Calculated properties

compound  symmetry  case  measured  theory  remark  theoretical band gap [eV]
monoclinic LuO<sub>7</sub>ScSi<sub>2</sub>  C2  -  -  revPBE0  -  7.5
rhombohedral AlRu  R-3m  -  AlRu (Pm-3m): band gap 0 eV (metallic, no gap)  DFT-LDA  -  0.0
rhombohedral GePt<sub>2</sub>SiTi<sub>2</sub>  R3m  biaxial ε<sub>∥</sub> = -2%, (0001) plane  -  DSH+SOC  -  1.3
rhombohedral CaF<sub>6</sub>Re  R-3  -  -  DD-RSH-CAM  -  8.6
monoclinic MgPb<sub>2</sub>S<sub>4</sub>Sn  P2/m  -  -  HSE06 hybrid DFT  -  0.2
monoclinic HfS<sub>3</sub>SeZr  Pm  uniaxial [001] strain of -1%  -  HSE06+D3  -  1.5
cubic Al<sub>2</sub>Pd  Fm-3m  -  -  DFT (PBEsol)  -  0.0
ZrVO4  Pc  -  -  HSE06 hybrid DFT  -  2.5
tetragonal CHfNZr  P4/mmm  -  -  HSE06 hybrid DFT  -  0.0
triclinic Ca<sub>4</sub>N<sub>4</sub>Ru  P-1  -  -  r²SCAN50  -  3.6
tetragonal CdS<sub>3</sub>Zn<sub>2</sub>  I-4m2  biaxial ε<sub>∥</sub> = +0.75%, (001) plane  -  PBE0  -  3.4
Cs2TiCl6  P-3m1  -  Cs2TiCl6 (Fm-3m): optical gap 2.54 eV (film, optical absorption onset)  RS-DDH  -  4.8
tetragonal BeC<sub>2</sub>  P4<sub>2</sub>/mnm  -  -  GW (G0W0@r²SCAN)  -  3.1
orthorhombic ScSnZn  Cmcm  -  -  HSE06 hybrid DFT  -  0.0
rhombohedral CdIn<sub>4</sub>P<sub>4</sub>Se  R3m  shear strain of +3.6% between the [1-100] and [11-20] directions  -  GW (G0W0@r²SCAN)  -  1.1
tetragonal Ag<sub>4</sub>CaZn<sub>2</sub>  I4/mmm  -  -  HSE06 hybrid DFT  -  0.0
monoclinic Ca<sub>5</sub>N<sub>4</sub>SeSr<sub>3</sub>  Cm  -  -  HSE06 hybrid DFT  -  0.7
AgHS  Aem2  -1.5% biaxial strain in the (100) plane  -  HSE06+D3  -  3.0
Li2GaVO4  I-4  -  -  HSE06 hybrid DFT  -  3.0
orthorhombic CGeSi<sub>2</sub>  Pmn2<sub>1</sub>  uniaxial [010] strain of +2.4%  -  HSE06 hybrid DFT  -  0.0
tetragonal AlAs<sub>5</sub>In<sub>4</sub>  I-4  -  -  PBEsol+D3+SOC  -  0.0
monoclinic NP<sub>3</sub>Pt<sub>2</sub>  P2<sub>1</sub>  -  -  HISS  -  1.2
YVO4  Cmcm  -  YVO4 (I41/amd): band gap 3.7 eV (phosphor host, Eu activated)  r²SCAN+rVV10  -  3.7
SrMgZn5  I-4m2  -  -  r2SCAN meta-GGA  -  0.0
tetragonal Ag<sub>5</sub>Co  P4/mmm  -  -  PBEsol+SOC  -  0.0
monoclinic Se<sub>6</sub>Sn<sub>2</sub>Ti  C2/m  lattice fixed to that of ZrSn<sub>2</sub>Se<sub>6</sub>  -  HSE06 hybrid DFT  doubtful  0.5
In3GaSe4  R3m  +1.5% biaxial strain in the (0001) plane  -  evGW0@r²SCAN  -  1.0
rutile O<sub>2</sub>Pb  -  biaxial ε<sub>∥</sub> = +0.5%, (110) plane  unstrained O2Pb (β, P42/mnm): optical gap 1.7 eV  LDA (VWN)  -  0.0
orthorhombic Ge<sub>2</sub>N<sub>4</sub>Si  Imma  biaxial ε<sub>∥</sub> = -1.5%, (001) plane  -  HSE06 hybrid DFT  -  3.6
Ba3CaTe4  Cmmm  -2% biaxial strain in the (001) plane  -  HSE06 hybrid DFT  -  2.1
monoclinic Cl<sub>2</sub>La<sub>2</sub>O<sub>3</sub>Pb<sub>2</sub>S  Pm  -  -  HSE06 hybrid DFT  -  3.6
tetragonal YZr<sub>3</sub>  P4/mmm  -  -  HSE12  -  0.0